Calculated properties

CoGeNiSi(100) slab (P21), slab thickness = 9.0 Å / PBE / WF 4.37 eV
S2SeTi3(010) slab (Cm), slab thickness = 4.9 Å / PET-MAD-S 1.6 (machine-learned potential) / surface energy γ 1.41 J m⁻²
NSc3Se3 (P-62m) / LDA / density of electronic states g(E) within roughly 0.4 eV on either side of the Fermi level 0.104 states/eV per atom
MnP-type tungsten phosphide(001) slab, slab thickness = 9.3 Å / vdW-DF-cx (remark: doubtful: it includes the strain energy of another functional's geometry) / surface energy γ 2.67 J m⁻²
Cr3Si-type triniobium aluminide, Mg-on-Al substitution (Mg_Al), doped with 12.5% magnesium / SCAN / density of electronic states g(E) within roughly 0.4 eV on either side of the Fermi level 1.216 states/eV per atom
Cd3PbS2Se2 (I4/mmm) / r2SCAN / enthalpy of formation -0.64 eV/atom
Mo2STe7W2 (Pm), isolated sheet, 2-layer-thick film / PBE+rVV10L (remark: doubtful) / WF 4.46 eV
Sb2Se2Te (R3m), isolated sheet, 3-layer-thick film / PET-OMAD-S+D3(BJ) (machine-learned potential) / cleaving energy 0.74 J m⁻²
FeRuV2(110) slab (P4/mmm), slab thickness = 8.3 Å / PBEsol / density of electronic states g(E) within roughly 0.2 eV on either side of the Fermi level 1.106 states/eV per atom / electron spin polarization in an energy window around EF 21.92 % / largest single-site spin moment (m_max) 1.193 μ_B
HfO2 (hafnium oxide), thin (001)-oriented layer, roughly 8 Å in thickness, outermost Hf sites occupied by Zr / PBE / calculated VBM–CBM gap 2.94 eV
GeRu2Si (P21) / HSE06 (remark: doubtful: the step to a band edge, which was taken from another method's bands, may not hold here) / calculated direct band gap 0.771 eV; vs expt.: RuSi0.5Ge0.5 (alloy, P213): band gap = 0.2 eV (electrical transport)
InGaBP3 (P3m1), (11-20) surface, 7.5 Å film / r2SCAN / calculated direct band gap 1.273 eV
MgSiO3 (R3c) / PBE / Debye temperature from elastic wave velocities 958.0 K; vs expt.: MgSiO3 (Pbca): Debye temperature = 732 K (single crystal, from elastic constants, mean sound speed from measured single-crystal elastic constants)
Tl (thallium) (P63/mmc) / PBE / density of electronic states g(E) within roughly 0.2 eV on either side of the Fermi level 0.387 states/eV per atom / ⟨vF⟩ 12.50 10⁵ m/s
C2SiTa(11-20) slab (P3m1), slab thickness = 6.4 Å / LDA / WF 4.20 eV
C16 NiZr2 (I4/mcm) / PBE / a 6.503 Å / c lattice constant 5.234 Å; vs expt.: a = 6.483, c = 5.267 Å (CuAl2 (C16) type, 298 K)
BiSb3Se2Te4 (Cm), neutral Te interstitial (Te_i), 30 atoms/cell / PBE0@PBE / calculated widest gap in the density of states around EF 0.992 eV / calculated E_LUMO − E_HOMO 0.992 eV
CdGa2S4 (cadmium thiogallate) (Ama2) / r2SCAN / enthalpy of formation -0.79 eV/atom
Ga3AsP2 (Cmc21), (100) surface, 11.6 Å film / PBEsol / surface energy γ 0.76 J m⁻²
monoclinic AlGaO3(001) slab, slab thickness = 11.1 Å / SevenNet-l3i5 (machine-learned potential) / surface energy γ 1.13 J m⁻²
SSb8Se5Te6 (P1), isolated sheet, 2-layer-thick film / PET-OMAD-S+D3(BJ) (machine-learned potential) / cleaving energy 0.76 J m⁻²
Fe2Ni3Pt3 (P4mm), Au-on-Ni substitution (Au_Ni) (next to 4 Fe, 6 Ni and 2 Pt), doped with 16.7% gold / vdW-DF-cx / density of electronic states g(E) within roughly 0.4 eV on either side of the Fermi level 0.977 states/eV per atom / electron spin polarization in an energy window around EF -50.06 % / net μ_spin per cell 17.87 μ_B / largest single-site spin moment (m_max) 3.122 μ_B
AlNTi2 (Cmcm), neutral N vacancy (V_N), (10-10) biaxial strain ε = -0.5% (indexed on the ordered crystal's axes), 32 atoms per cell / PBEsol / density of electronic states g(E) within roughly 0.4 eV on either side of the Fermi level 0.541 states/eV per atom
Ga4GeS8 (C2/m) / PBE (remark: doubtful) / a 17.50 Å / c lattice constant 12.61 Å / shortest interatomic distance 2.241 Å